DFT results

PBE run on TiSn2Se6, sheet, -1.5% uniaxial strain along a shortest lattice vector finished: transverse strain in the plane = 0.459 %
PBEsol run on CoAl2 (P-3m1) finished: volume = 13.3 Å³ per atom
LDA run on hexagonal diamond silicon (P63/mmc), -1.2% uniaxial deformation along [1-100] (remark: doubtful: the gap is so narrow that the bands may be crossed or inverted) finished: calculated smallest direct gap = 0.933 eV; vs experiment: unstrained Si (Fd-3m): smallest direct gap = 3.37 eV (0 K, at Gamma point)
PBE run on TaVN2 (P4/mmm) (remark: not the ground state) finished: density of states within about 0.2 eV of the Fermi level = 0.664 states/eV per atom, mean Fermi velocity = 4.745 10⁵ m/s, spin polarisation near the Fermi level = 29.86 %, largest spin moment on one atom = 1.062 μB
r2SCAN run on ordered Ga0.5Al0.5As0.5Sb0.5 (R3m), lattice fixed to that of GaAlPSb finished: lowest optical phonon at the zone centre (negative if imaginary) = 52.03 cm⁻¹
revPBE run on NbW3O8 (P2/m) finished: density of states within about 0.4 eV of the Fermi level = 0.367 states/eV per atom
PBE+U run on Eu4Rh7As6 (Im-3m) finished: largest spin moment on one atom = 6.670 μB
PBEsol run on Mo4Re (C2/m) finished: calculated band gap = 0.00 eV
PBEsol run on AlGa2Sb3 (I-4m2) finished: volume = 28.8 Å³ per atom
PBEsol run on Cd2HgTe3 (I-4m2) finished: volume = 34.4 Å³ per atom
PBE+SOC run on KAg2TaS4 (I-42m) finished: calculated smallest direct gap = 1.206 eV
PBE run on Ho3Co3GaGe8 (Pm-3m) finished: lattice constant a = 6.338 Å
PBE run on Al3PAs2 (Cm) finished: bulk modulus = 72 GPa
PBEsol run on Ga4N2PAs (Pm), (010) plane strained biaxially by +2.4%, remaining dimensions unchanged finished: density of states within about 0.2 eV of the Fermi level = 0.121 states/eV per atom, energy relative to the unstrained cell = 13.73 meV/atom, mean in-plane stress, positive in tension = 5.388 GPa
HSEsol run on ideal beta-cristobalite GeO2 (Fd-3m), on the lattice of TiO2 finished: calculated band gap = 2.63 eV; vs experiment: unstrained GeO2 (rutile, P42/mnm): band gap = 4.68 eV
SevenNet-l3i5 (machine-learned potential) run on spinel CdIn2O4 (Fd-3m), +0.8% biaxial strain in the (001) plane finished: energy relative to the unstrained cell = 0.807 meV/atom, mean in-plane stress, positive in tension = 1.112 GPa
PET-OMat-S (machine-learned potential) run on GaAsP2Se6 (P21) finished: shear modulus (Hill average) = 6.81 GPa, Young's modulus (Hill average) = 16.21 GPa, Poisson's ratio (Hill average) = 0.190, longitudinal speed of sound in a polycrystal = 2.090 km/s, transverse speed of sound in a polycrystal = 1.293 km/s, elastic Debye temperature = 140.2 K
PBEsol+D3 run on ordered CdS0.75Te0.25 (P3m1) finished: bulk modulus = 66 GPa
r2SCAN run on silica (P6222), +1% uniaxial deformation along [0001] finished: electron effective mass = 0.52 electron masses; vs experiment: SiO2 (amorphous): electron mass = 0.5 m_e (film, tunnelling effective mass, thermally grown thin oxide, Fowler-Nordheim tunnelling)
r2SCAN+rVV10 run on TaSbSe5 (I4mm) finished: density of states within about 0.2 eV of the Fermi level = 0.424 states/eV per atom
SCAN run on MnBi2Se4, 2D sheet finished: calculated band gap = 0.92 eV
MACE-MPA-0+D3(BJ) (machine-learned potential) run on ordered CdSe0.5Te0.5 (P-4m2) (remark: without LO-TO splitting) finished: highest zone-center phonon = 163 cm⁻¹
PBE run on Ba2ZrTiO6 (P4/mmm), -4.5% biaxial strain in the (001) plane finished: strain normal to the (001) plane = 3.211 %
GFN1-xTB (tight binding) run on NiAs-type aluminum phosphide finished: volume = 17.5 Å³ per atom
r2SCAN run on AlB2-type MgB2 (P6/mmm) finished: density of states within about 0.2 eV of the Fermi level = 0.218 states/eV per atom, mean Fermi velocity = 8.748 10⁵ m/s, shear modulus (Hill average) = 136.5 GPa, Young's modulus (Hill average) = 316.4 GPa, elastic constant C11 = 466.8 GPa, elastic constant C12 = 46.53 GPa; vs experiment: shear modulus = 115.6 GPa (polycrystal, 295 K, resonant ultrasound spectroscopy), Young's modulus = 273.5 GPa (ceramic, resonant ultrasound spectroscopy)
WC run on Cu2SiO4 (Fd-3m) finished: density of states within about 0.4 eV of the Fermi level = 0.621 states/eV per atom, spin polarisation near the Fermi level = -82.24 %, largest spin moment on one atom = 0.623 μB
PBEsol run on Ta2NbCN2 (P-6m2) (remark: doubtful) finished: Drude plasma energy (along c) = 2.135 eV, resistivity times mean free path, ρλ (along c) = 36.58 10⁻¹⁶ Ω m²
WC run on yttrium monofluoride, 2D sheet finished: work function = 3.08 eV
PBEsol run on orthorhombic dinickel silicide finished: longest distance from Si to its first shell of neighbours = 2.663 Å
PBE run on ordered Ta0.5Nb0.5P (P3m1) finished: formation energy = -0.19 eV per atom
revPBE+D3(BJ) run on P-gold(I) bromide, uniaxial ε_[100] = -2.25%, ε⊥ = 0 finished: hole mass (harmonic mean over directions) = 0.726 m_e
r2SCAN+D3(BJ) run on Ga3ScO6 (R32) finished: formation energy = -2.52 eV per atom